ZrMoN₂ (P-6m2, No. 187) by PBEsol → average volume per atom 10.7 Å3/atom
ordered Hf₀.₅Zr₀.₅Se₂ (R-3m, No. 166), -3% biaxial strain in the (0001) plane by PBEsol → average volume per atom 20.7 Å3/atom
TiPtSSe3 (P3m1) by PBE+D3(BJ) → average volume per atom 20.1 Å3/atom
Ba₂PbTi₃O₉ (Cmm2, No. 35) by MACE-MPA-0 (machine-learned potential) → average volume per atom 13.6 Å3/atom
In (Im-3m) by r²SCAN → average volume per atom 26.6 Å3/atom; vs experimental value: In (I4/mmm): volume 26.02 Å³/atom (diffraction)
β-cristobalite silica (Fd-3m, No. 227) by r2SCAN+D3(BJ) → average volume per atom 17.1 Å3/atom; vs experimental value: volume 15.04 Å³/atom (diffraction)
CdMnSeTe (R3m, No. 160) by PBEsol (remark: not the ground state) → average volume per atom 29.0 Å3/atom
HfZrO4 (I-4m2) by PET-OMat-S (machine-learned potential) → average volume per atom 14.4 Å3/atom
TiNbGe₂ (Cmmm, No. 65) by PBEsol → average volume per atom 16.0 Å3/atom
Nb4CN3 (Pmmm) by PBEsol → average volume per atom 10.6 Å3/atom
Ge5Si (P-62m) by MACE-MPA-0 (machine-learned potential) → average volume per atom 23.0 Å3/atom
anatase (titanium dioxide), started as C2/c by GFN1-xTB (tight binding) → average volume per atom 10.2 Å3/atom; vs experimental value: volume 11.37 Å³/atom (298 K, diffraction)